Formula & Space group & Case & measured & Method & Remark & Calculated bandgap [eV] \\
\hline
S3SeW2 & P-3m1 & - & - & PBE0@PBE & - & 1.69 \\
gamma-N5P3 & - & - & N5P3 (amorphous): optical gap 5.1 eV (film, approximate value) & DFT (PBE) & - & 2.70 \\
Ba2HfO6Zr & P4/mmm & +4.5% uniaxial strain along [100] & - & HSE06@PBE & - & 4.82 \\
Pb5C3Ge2 & Imm2 & - & - & DFT (r2SCAN) & - & 0.00 \\
IPPt & - & sheet, +1% biaxial strain in its plane & - & DFT (r2SCAN) & - & 0.63 \\
Co2RuSi3V3 & Imm2 & +2.4% biaxial strain in the (001) plane & - & PW91 & - & 0.00 \\
GeBi4Te7 & P-3m1 & at 2 GPa & GeBi4Te7 (P-3m1) at ambient pressure: band gap 0.21 eV (electrical resistivity) & HSE06@PBE & doubtful: the step to a band edge, which was taken from another method's bands, may not hold here & 0.55 \\
MgZn3Bi2S & P4/mmm & - & - & LAK & - & 0.00 \\
Ge9Si7 & Pm & -1.2% biaxial strain in the (100) plane & - & DFT (PBEsol) & doubtful: the gap is so narrow that the bands may be crossed or inverted & 0.03 \\
Ga2InO6Sc & R3 & R3 order with 25% unlike pairs & - & DFT (PBE) & - & 2.85 \\
β-Li3O4P & - & +2.4% uniaxial strain along [001], other dimensions held & unstrained Li3O4P (Pnma): optical gap 8.16 eV (single crystal, 293 K, optical absorption edge at K = 100 cm-1) & HSE06@PBE & - & 7.55 \\
S2Se2SnZr & C2 & +3% uniaxial strain along [010] & - & PBE0@PBE & - & 2.68 \\
Na3Nb2O9Ta & Cmmm & - & - & DFT (LDA) & - & 1.66 \\
F6Li2Mn & P42/mnm & - & - & PBEsol0 & - & 5.79 \\
AlBiO4 & P3121 & - & - & DFT (PBE) & - & 1.25 \\
C2SiTi & P63mc & on the lattice of NbSiC2 & - & DFT (LDA) & - & 1.06 \\
MgO2Zn & P-4m2 & - & Mg0.5Zn0.5O (alloy): band gap 4.5 eV (film) & HSE06@PBE & - & 3.87 \\
GeHfO3 & Amm2 & at 9 GPa & - & PBE0 & - & 4.15 \\
SiSn7 & P3m1 & +1.5% biaxial strain in the (0001) plane & - & PBE0 & doubtful & 0.28 \\
Hg4Zn4S3Te5 & P3m1 & +2.4% uniaxial strain along [1-100] & - & DFT (PBE) & - & 0.00 \\
BeLiP & P4/nmm & +1.5% biaxial strain in the (001) plane, other dimensions held & - & hybrid DFT (HSE06) & - & 1.84 \\
Cd3SSe2 & Immm & - & - & DFT (r2SCAN) & doubtful: so small a gap may close between the k-points & 0.06 \\
Bi2GeTe4 & - & sheet & - & HSE06@PBE & - & 1.39 \\
antifluorite Na2Se & Fm-3m & +1% biaxial strain in the (110) plane & - & GW (G₀W₀@PBE) & - & 3.46 \\